* LiNiInF6 [P-31c]: PBE+U cell parameter a 5.216 Å, c lattice constant 9.045 Å
* Co2MoVAs4 [P-6m2]: PET-OMat-S (machine-learned potential) (remark: without LO-TO splitting) highest-frequency Γ mode without LO–TO splitting 296 cm⁻¹
* ordered Ga0.4Al0.6As0.6Sb0.4 [R3m]: MACE-MPA-0 (machine-learned potential) lowest q = 0 optical phonon frequency ν_opt (minus sign if imaginary) 39.03 cm⁻¹
* ZrSiO4 [F-43m], at 1.5 GPa: PET-OMat-S (machine-learned potential) V/N 23.4 A^3/atom; vs experiment: ZrSiO4 (I41/amd) at ambient pressure: volume = 10.90 Å³/atom (diffraction)